Simulation summary

According to GGA-PBE, the (010) surface of ZnWO4 (space group P2/c) (11.6 Å film) has a calculated smallest direct gap of 3.118 eV.
According to GGA-PBE, SiO2 (space group R32) has a calculated band gap of 5.6 eV. As measured, SiO2 (quartz, P3121) has a band gap of 9.0 eV (approximate).
At the GGA-PBE level, the (0 0 1) surface of Ta2NbC3 (space group Immm) (19.0 Å thin film) shows a density of states within about 0.2 eV of the Fermi level of 0.384 states/eV per atom.
According to GGA-PBE, the (110) surface of MnCoPtNi (space group Pmm2) (6.4 Å film) (remark: doubtful: it includes the strain energy of another functional's geometry) has a surface energy of 1.9 J/m2.
At the PET-OMAD-S (machine-learned potential) level, the (1 1 0) surface of cubic boron monoarsenide (space group F-43m) (5.1 Å thin film) shows a surface energy of 1.6 J/m2.
According to HSE, the (0 0 1) surface of CuP2 (copper diphosphide) (space group P21/c) (13.7 Å thin film) (remark: doubtful: the step to a band edge, which was taken from another method's bands, may not hold here) has an ionization energy of 5.6 eV.
At the r²SCAN level, the (0001) surface of hcp elemental ruthenium (10.7 Å thin film) shows a work function of 4.9 eV. In the lab, the (0001) surface of Ru (P63/mmc) shows a work function of 5.4 eV ((0001) face).
According to GGA-PBEsol, Ge2Si9C (space group P3m1) has a lattice constant a of 3.761 Å and a lattice constant c of 18.53 Å.
At the GGA-PBEsol level, I replacing Te (ITe) (next to 2 Ga) in AlGaS2Te (space group Imm2) (on 1 of 6 sublattice sites) shows a net spin moment of the cell of 0.926 μB and a largest spin moment on one atom of 0.106 μB.
According to PBE+D3(BJ), a neutral N interstitial (N_i) in Ta3NbS8 (space group Pmm2) (pure-element reservoirs, 24-atom supercell) has a formation energy of 1.2 eV.
According to GGA-PBEsol, Mg3ZnSeS3 (space group Pm-3m) has a calculated band gap of 0.0 eV.
According to GGA-PBE, a neutral Zn vacancy (VZn) (site 2 of 2) in Cd3Zn2S5 (space group Cm) (pure-element reservoirs, 30-atom supercell) has a formation energy of 4.2 eV.